DFT results

| Formula | Space group | Case | Functional | Calculated minimum vertical band gap [eV] | expt. |
|---|---|---|---|---|---|
| Ba2CdH6 | P-3m1 | lattice fixed to that of Ba2MgH6 | r2SCAN | 1.952 | - |
| Ba2CaWO6 | C2/m | +1% uniaxial strain along [001] | HSE06 | 4.354 | unstrained Ba2CaWO6 (I4/m): optical gap 3.6 eV (at room temperature, from the onset of optical absorption) |
| SiGe | P3m1 | biaxially strained by +4.5% in the (0001) plane, cell otherwise fixed | M05-2X | 2.136 | - |
| YInSTe | R3m | - | rSCAN | 2.088 | - |
| Mg2GeSe4 | Fd-3m | at 1.5 GPa | HSE06 | 0.239 | Mg2GeSe4 (orthorhombic, Pnma) at ambient pressure: band gap 2.02 eV (single crystal) |
| RbSiH2 | C2 | (100) biaxial strain, ε = +1% | HSE06 | 3.027 | - |
| Cd4HgS5 | R3m | - | WC | 0.649 | - |
| Cd4HgTe5 | R3m | - | HSE06 | 0.984 | Cd4HgTe5 (alloy, F-43m): band gap 1.05 eV (300 K, optical transmission) |
| RbYSSe | R3m | - | GW (G0W0@r2SCAN) | 4.385 | - |
| CsSnSb | R3m | lattice fixed to that of RbSnSb | PBEsol | 0.351 | - |
| h-BN | P6_3/mmc | applied [0001]–[1-100] shear of +1.5% | HSE06 | 6.000 | BN (hexagonal (h-BN), P63/mmc): smallest direct gap 6.4 eV (film, 300 K, photocurrent spectroscopy) |
| Na5CuSb2 | R-3m | - | evGW0@r2SCAN | 1.779 | - |
| O | Cmcm | under an applied pressure of 3 GPa | HSE06+D3 | 2.085 | - |
| CdZn4O5 | R3m | - | HSE06 | 1.700 | - |
| Sr4CdSnP2As2 | Pm | - | HSE06 | 1.179 | - |
| Sn2Pb2S2TeSe | Pm | - | DD-r2SCANH | 1.301 | - |